First-principles data

At the r2SCAN level, Ba2InSbO6 in Fm-3m shows a strongest Raman line of 750 cm-1, a strongest Raman line percent of area of 77, a strongest Raman line efficiency of 160 ×10⁻⁹ per cm per sr, a total Raman efficiency of 200 ×10⁻⁹ per cm per sr and a mean electronic permittivity of 4.27.

According to r2SCAN+rVV10 and r2SCAN, SrCaP2 in P-62m, hexagonal has a strongest Raman line of 212 cm-1, a strongest Raman line percent of area of 23, a strongest Raman line efficiency of 500 ×10⁻⁹ per cm per sr, a total Raman efficiency of 2100 ×10⁻⁹ per cm per sr and a mean electronic permittivity of 6.88.

According to r2SCAN, β-LiGaO2 has a strongest Raman line of 508 cm-1, a strongest Raman line percent of area of 42, a strongest Raman line efficiency of 78 ×10⁻⁹ per cm per sr, a total Raman efficiency of 190 ×10⁻⁹ per cm per sr and a mean electronic permittivity of 3.11. Measurements on LiGaO2 (Pna21) find an electronic permittivity of 2.99 (along a, spectroscopic ellipsometry).

At the r2SCAN+rVV10 and r2SCAN level, Cd4ZnTe5 in R3m, rhombohedral shows a strongest Raman line of 109 cm-1, a strongest Raman line percent of area of 23, a strongest Raman line efficiency of 73 ×10⁻⁹ per cm per sr, a total Raman efficiency of 310 ×10⁻⁹ per cm per sr and a mean electronic permittivity of 7.61.